Simulation summary

Formula	Symmetry	Case	Functional	Remark	Result	experiment
ordered Al0.5Ga0.5N	P-4m2	(100)-oriented surface, film 7.9 angstroms in thickness	DFT (PBEsol)	-	electron affinity 3.8 eV	-
YNbO4	P21	neutral Y interstitial, 24-atom cell	hybrid DFT (HSE06)	-	calculated widest gap near the Fermi level 2.166 eV; calculated gap between filled and empty levels 0.502 eV; net spin moment of the cell 1 μB; largest spin moment on one atom 0.682 μB	undoped YNbO4 (C2/c): band gap = 4.1 eV (powder, absorption edge and luminescence excitation)
ordered Sc0.25Al0.75N	Pm-3m	-	DFT (LDA)	-	formation energy -1.6 eV per atom	-
Cu3Al	Pmmn	(100)-oriented surface, film 4.2 angstroms in thickness	DFT (LDA)	-	density of states within about 0.2 eV of the Fermi level 0.405 states/eV per atom	-
GaAs	P3m1	-	DFT (PBEsol)	-	calculated gap between filled and empty levels 0.043 eV	-
CsScMoWO8	P3m1	-	DFT (LDA)	doubtful	hole mass (harmonic mean over directions) 3.267 m_e	-
NiPdSi2	P21	(100) surface, 9.0 Å film	DFT (r2SCAN)	-	surface energy 0.8 J/m²	-
CrSBr	Pmmn	sheet, 1 layer	rev-vdW-DF2	-	electron affinity 5.5 eV	-
GaAlAsBi	R3m	-	DFT (LDA)	-	volume 26 Å³ per atom	-
KSbS2	C2/c	(001) surface, 11.9 Å film	DFT (PBE)	-	surface energy 0.1 J/m²	-
Al	-	thin film exposing the (0001) face, t ≈ 12 Å, outermost Al atoms replaced with Cu	DFT (PBEsol)	-	work function 4.7 eV	-
Ag6AlIn5O12	P-31m	-	DFT (PBEsol)	-	formation energy -1.2 eV per atom	-